Computed values

rock-salt CaSe in #225 was studied in r²SCAN+rVV10, Reuss's bound at 300 K, where its bulk modulus equals 51 GPa. When it is measured, the bulk modulus is 51 GPa (equation of state).

Within AM05, Mo in Im-3m is found to have a bulk modulus of 284 GPa. As measured, Mo (Im-3m) has a bulk modulus of 273 GPa (bcc, 298 K).

Within HSEsol, Reuss's bound, as under hydrostatic pressure, delafossite PdCoO2 is found to have a bulk modulus of 247 GPa. In experiments on PdCoO2 (R-3m), the bulk modulus is 224 GPa (delafossite, 3rd-order Birch-Murnaghan fit, high-pressure XRD).

Within r²SCAN+D3, Reuss's bound, as under hydrostatic pressure, sylvanite (AuAgTe4) is found to have a bulk modulus of 34 GPa. In experiments on it, the bulk modulus is 41.1 GPa (low-pressure monoclinic P2/c, single crystal, 300 K, high-pressure XRD).

Within BEEF-vdW, CuSiO3·H2O dioptase is found to have a bulk modulus of 85 GPa.

Mo2Zr Laves phase was studied in BEEF-vdW, where its bulk modulus equals 187 GPa. In experiments on Mo2Zr (Fd-3m), the bulk modulus is 200.4 GPa.

Within optB86b-vdW, Be3Al2Si6O18 in P6/mcc is found to have a bulk modulus of 174 GPa. Experiment gives it a bulk modulus of 170 GPa (beryl, single crystal, isothermal, single-crystal XRD compression).

Within BLYP, K2Cd(CN)4 in Fd-3m is found to have a bulk modulus of 13 GPa.

skutterudite CoP3 was studied in revPBE+D3, where its bulk modulus equals 170 GPa. Experimentally, CoP3 (Im-3) has a bulk modulus of 152 GPa (skutterudite).

orthorhombic BeSiN2 in #33 was studied in MS2, where its bulk modulus equals 237 GPa.

cubic SnMg2 was studied in SCAN, where its bulk modulus equals 47 GPa. When it is measured, the bulk modulus is 41.3 GPa (single crystal, from measured single-crystal elastic constants).

zinc-blende ZnS in F-43m was studied in PBE0, where its bulk modulus equals 76 GPa. When it is measured, the bulk modulus is 77.1 GPa.

Within HSE06+D3, triclinic NaCaB5O6(OH)6·5H2O in #2 is found to have a bulk modulus of 41 GPa.

calcite (CaCO3) was studied in SCAN, Reuss's bound, as under hydrostatic pressure, where its bulk modulus equals 81 GPa. Experiment gives it a bulk modulus of 69 GPa (calcite, 298 K).

grossular (Al2Ca3Si3O12) was studied in PBEsol, Reuss's bound at 300 K, on the crystal relaxed again in that, where its bulk modulus equals 155 GPa. When it is measured, the bulk modulus is 168 GPa (grossular, powder, static compression XRD).

Within rev-vdW-DF2, K2NiF4-type RuSr2O4 is found to have a bulk modulus of 147 GPa.

Cs2CuCl4 in Pnma was studied in optB86b-vdW, where its bulk modulus equals 16 GPa. In experiments on it, the bulk modulus is 15 GPa.

Within revPBE, ZrSi2 in Cmcm is found to have a bulk modulus of 122 GPa.

A15 SnNb3 was studied in AM05, where its bulk modulus equals 179 GPa. Experiment gives it a bulk modulus of 154 GPa (300 K).

skutterudite RhSb3 was studied in SCAN, where its bulk modulus equals 103 GPa. As measured, RhSb3 (Im-3) has a bulk modulus of 95 GPa (skutterudite, powder, 298 K, Birch fit below 10 GPa, B0' fixed at 6, high-pressure XRD).

Within DFT (LDA), alpha-MoSi2 in I4/mmm is found to have a bulk modulus of 227 GPa. In experiments on it, the bulk modulus is 191.8 GPa (tetragonal, sample density 5.991 g/cm3, about 96% dense).

spinel ZnGa2O4 in Fd-3m was studied in AM05, where its bulk modulus equals 182 GPa. Experiment gives it a bulk modulus of 233 GPa (spinel).

Within hybrid DFT (HSE06), β-AlCo is found to have a bulk modulus of 117 GPa. In the lab, it shows a bulk modulus of 162 GPa (CsCl type).

Within rev-vdW-DF2, Reuss's bound, as under hydrostatic pressure, orthorhombic PbCsBr3 in #62 (remark: it relaxed far from the starting structure) is found to have a bulk modulus of 16 GPa. In experiments on it, the bulk modulus is 17.5 GPa (orthorhombic perovskite, 300 K, high-pressure synchrotron powder XRD).